When B substituting for Zn in ZnO2 (space group Pa-3) (1 in 8) is calculated with hybrid DFT (HSE06), the calculated widest gap near the Fermi level is 2.395 eV, the calculated gap between filled and empty levels is 2.395 eV, the net spin moment of the cell is 1 μB and the largest spin moment on one atom is 0.375 μB. Experimentally, ZnO2 (Pa-3) has a band gap of 4.5 eV (nanostructure, optical measurement).

We ran DD-r²SCANH on the v_O (q = 0) defect (1-fold site) in tetragonal RbNbAsO₅Cl (space group #129) (36 atoms per supercell) (remark: doubtful) and found that its calculated widest gap near the Fermi level is 3.709 eV.

We ran r²SCAN+D3(BJ)-ATM on Mo substituting for V (site 1 of 2) in LiPVO4F (space group P-1) (25% Mo) (remark: doubtful: the result may have an error that comes from the set-up or the analysis) and found that its calculated widest gap near the Fermi level is 0.823 eV.

When the Mo_Fe defect in rhombohedral BiFeO₃ (space group #161) (site fraction 1/6) is calculated with DFT (PBEsol) (remark: doubtful: the moment doesn't fit the electron count, so bands are partly filled on this k-mesh), the calculated widest gap near the Fermi level is 0.515 eV and the calculated gap between filled and empty levels is 0.000 eV.

When Al substituting for Ge (site 6 of 9) in Ge9Si7 (space group R3m) (1 in 27) is calculated with hybrid DFT (HSE06) (remark: doubtful), the calculated widest gap near the Fermi level is 0.828 eV.

When MgInCl3 (space group Pm-3m) is calculated with TASK, the calculated widest gap near the Fermi level is 5.245 eV and the calculated gap between filled and empty levels is 5.245 eV.

We ran rev-vdW-DF2 on Na substituting for Ba in BaSbSe2F (space group P21/c) (1 in 8) and found that its calculated widest gap near the Fermi level is 1.073 eV and its calculated gap between filled and empty levels is 0.000 eV.

We ran hybrid DFT (HSE06) on Ga substituting for In in MgCuInTe3 (space group Cm) (1 in 6) and found that its calculated widest gap near the Fermi level is 1.338 eV and its calculated gap between filled and empty levels is 1.338 eV.

We ran DFT (r2SCAN) on the Se_Te defect (site 2 of 2) in monoclinic ordered Mg₀.₅Cd₀.₅S₀.₂₅Te₀.₇₅ (space group #5) (site fraction 1/12) and found that its calculated widest gap near the Fermi level is 1.903 eV and its calculated gap between filled and empty levels is 1.903 eV.

When orthorhombic ordered Ga₀.₅Al₀.₅As₀.₂₅Sb₀.₇₅ (space group #25) is calculated with HLE17, the calculated widest gap near the Fermi level is 0.523 eV and the calculated gap between filled and empty levels is 0.523 eV.

When monoclinic BaP₂O₄H₄ (space group #13) is calculated with HSE06+D3(BJ), the calculated widest gap near the Fermi level is 6.525 eV and the calculated gap between filled and empty levels is 6.525 eV.

When the N_O defect (next to 6 Ca) in tetragonal Ca₃MgO₄ (space group #123) (site fraction 1/16) is calculated with B3LYP, the calculated widest gap near the Fermi level is 2.828 eV, the calculated gap between filled and empty levels is 2.322 eV, the net spin moment of the cell is 1 μB and the largest spin moment on one atom is 0.546 μB.